DFT-r2SCAN run on PtSr2H4 [I4/mmm] finished: lattice parameter along the a axis = 3.829 angstrom, unit cell dimension c = 14.01 angstrom
DFT-r2SCAN run on manganese distannide [I4/mcm], tin-site yttrium, 1 of 16 replaced finished: density of states N(E) averaged over approximately E_F ± 0.4 eV = 0.569 states/eV per atom, spin polarisation in the vicinity of the Fermi level = -29.85 %, total spin magnetic moment of the cell = 27.71 μ_B, max. atomic spin moment m_s = 3.840 μ_B
DFT-r2SCAN run on Zn3NiZr4 [P4/mmm] finished: density of states N(E) averaged over approximately E_F ± 0.2 eV = 0.802 states/eV per atom
DFT (LDA) run on AlW2Ti2C3 [P6_3mc] finished: density of states N(E) averaged over approximately E_F ± 0.4 eV = 0.272 states/eV per atom
DFT-HSE06 run on Ni2PtCo2 [C2/m], (001)-oriented surface, t_film = 12.1 Å finished: calculated energy gap = 0.00 eV
r²SCAN+D3(BJ) run on SnNbSe4 [C2/m] finished: lattice parameter along the a axis = 13.77 angstrom, b lattice parameter = 3.666 angstrom, unit cell dimension c = 6.722 angstrom, crystallographic density D_x = 5.906 g/cm³, mean nearest-neighbour distance = 2.623 angstrom, β angle of the conventional unit cell = 119.0 deg
DFT-PBEsol run on Pd3ZnPu2 [R-3m] finished: density of states N(E) averaged over approximately E_F ± 0.4 eV = 1.971 states/eV per atom, spin polarisation in the vicinity of the Fermi level = 80.45 %, max. atomic spin moment m_s = 5.071 μ_B, enthalpy of mixing ΔH_mix from the Fd-3m end members PuZn2 and PuPd2 = -98.52 meV per atom
DFT-HSE06 run on β-mercury sulfide [F-43m], mercury-site rhodium, 1 of 16 replaced finished: calculated largest gap near E_F = 0.222 eV, calculated HOMO-LUMO gap = 0.222 eV, total spin magnetic moment of the cell = 3 μ_B, max. atomic spin moment m_s = 1.856 μ_B [experimental value: HgS (F-43m): optical gap = 0.54 eV (film, absorption edge from transmission and reflection)]
DFT-HSE06 run on TiNb2HfO8 [Pm], neutral oxygen vacancy (site 1 of 8), 24-atom simulation cell (remark: doubtful: the average over energy may be far from the value at the Fermi level itself, and can even change the other way) finished: density of states N(E) averaged over approximately E_F ± 0.4 eV = 0.199 states/eV per atom
MS0 run on IrBaNaH6 [F-43m], iridium-site ruthenium, 1 of 4 replaced finished: total spin magnetic moment of the cell = 1 μ_B, max. atomic spin moment m_s = 0.924 μ_B
DFT-r2SCAN run on PuPt [Cmcm], neutral Pu-on-Pt antisite, 24-atom cell, Pt-rich (remark: doubtful: it includes the strain energy of another functional's geometry) finished: formation energy = 5.04 eV
HSE12s run on AlB2SbAs2 [Cm] (remark: doubtful: it relaxed to a cell whose proportions differ from the given one's by over 8%) finished: density of states N(E) averaged over approximately E_F ± 0.4 eV = 0.057 states/eV per atom
DFT-r2SCAN run on NbRh2Al [P4/mmm], neutral Rh-on-Al antisite, 32-atom cell finished: density of states N(E) averaged over approximately E_F ± 0.4 eV = 0.633 states/eV per atom
DFT-HSE06 run on In2BPAs2 [Imm2], neutral boron vacancy, 30-atom simulation cell finished: density of states N(E) averaged over approximately E_F ± 0.4 eV = 0.270 states/eV per atom
vdW-DF-cx run on L12 Co3Ta, cobalt-site antimony, 1 of 24 replaced (remark: doubtful: it includes the strain energy of another functional's geometry) finished: substitution energy = 0.96 eV
PET-OMAD-S (machine-learned potential) run on TaAu4 [I4/mmm] finished: bulk elastic modulus = 171 GPa